Experiment gives unstrained InCu2La (Fm-3m) a volume of 20.04 Å³/atom (diffraction). With DFT (PBEsol), we obtain for L21 InCu2La (uniaxially strained by -3% along [111]) a volume of 19.3 A^3/atom.

Calculations on Pb2FeTaO6 in Fm-3m (spins alternating (001) planes) with DFT (PBEsol) yield a volume of 12.7 A^3/atom.

With DFT (PBEsol), we obtain for Pb3Ge5 in C222, orthorhombic a volume of 23.4 A^3/atom.

With PBE+D3(BJ), we obtain for SnAl2PbO6 in P-3m1, trigonal a volume of 12.3 A^3/atom.